Q: What does PBEsol give for CsCl-type RhMg in Pm-3m?
A: The incompressibility is 129 GPa.

Q: What does PET-OMat-S (machine-learned potential) give for SnGaYMgN4 in Pm (keeping the MgInGaSnN4 lattice)?
A: The incompressibility is 141 GPa.

Task: estimate the LDA result for In2Sc2YN5 in Imm2.
Answer: incompressibility 199 GPa

Q: What does PBE give for titanium mononitride in Fm-3m (keeping the HfN lattice)?
A: The incompressibility is 106 GPa.
In the lab, unstrained TiN (rock-salt, Fm-3m) shows a bulk modulus of 318 GPa.

Q: What does MACE-MPA-0+D3(BJ) (machine-learned potential) give for cubic BZO in Pm-3m?
A: The incompressibility is 156 GPa.

Q: What does LDA give for indium monotelluride in Pnnm?
A: The incompressibility is 32 GPa.
Experimentally, InTe (I4/mcm) has a bulk modulus of 28.7 GPa (high-pressure diffraction).

Q: What does SevenNet-0 (machine-learned potential) give for Ti3Ta3C4Si2 in P3m1?
A: The incompressibility is 206 GPa.

Q: What does PET-MAD-S 1.6+D3(BJ) (machine-learned potential) give for Al2InNP2 in P3m1?
A: The incompressibility is 94 GPa.

Q: What does LDA give for ordered Ba0.5Sr0.5F2 in P4/mmm?
A: The incompressibility is 87 GPa.

Q: What does PBEsol give for ordered Ba0.5Sr0.5HfO3 in Fm-3m?
A: The incompressibility is 170 GPa.

Task: estimate the PBEsol result for YSbO4 in I41/amd.
Answer: incompressibility 131 GPa

Task: estimate the PET-OMAD-S (machine-learned potential) result for Al6CuRu2 in C2/m.
Answer: incompressibility 135 GPa

Task: estimate the MACE-MPA-0 (machine-learned potential) result for Ta5W5N12 in P321.
Answer: incompressibility 253 GPa

Task: estimate the MACE-MPA-0 (machine-learned potential) result for Hf3VN4 in Pm-3m.
Answer: incompressibility 268 GPa

Q: What does MACE-MPA-0 (machine-learned potential) give for ordered In0.25Al0.75Sb0.5As0.5 in Amm2 (keeping the GaAl3Sb2As2 lattice)?
A: The incompressibility is 71 GPa.

Q: What does PET-OMat-S+D3(BJ) (machine-learned potential) give for Mg3Sb2 in P-3m1?
A: The incompressibility is 49 GPa.
Experimentally, it has a bulk modulus of 38 GPa (trigonal CaAl2Si2-type, 300 K, equation of state fit to powder XRD).

Task: estimate the PBEsol result for Sc2AlGaN4 in Pmmm.
Answer: incompressibility 218 GPa

Task: estimate the PBE result for wurtzite GaAs in P63mc.
Answer: incompressibility 60 GPa
In the lab, GaAs (phase not stated) shows a bulk modulus of 75.5 GPa (298 K, cubic, from single-crystal elastic constants).

Task: estimate the GFN1-xTB (tight binding) result for Si3Ge8C in Pm.
Answer: incompressibility 82 GPa

Q: What does MACE-MPA-0 (machine-learned potential) give for sodium lanthanum titanate in P4/mmm?
A: The incompressibility is 189 GPa.

Task: estimate the MACE-MPA-0 (machine-learned potential) result for PtIrRuW in Pmm2.
Answer: incompressibility 348 GPa

Task: estimate the PBE result for zinc-blende aluminum antimonide.
Answer: incompressibility 49 GPa
Experiment gives it a bulk modulus of 56 GPa.

Q: What does MACE-MPA-0 (machine-learned potential) give for TiSi3C4 in P3m1?
A: The incompressibility is 201 GPa.

Task: estimate the Stillinger-Weber (force field) result for ordered ZnS0.5Te0.5 in R3m.
Answer: incompressibility 95 GPa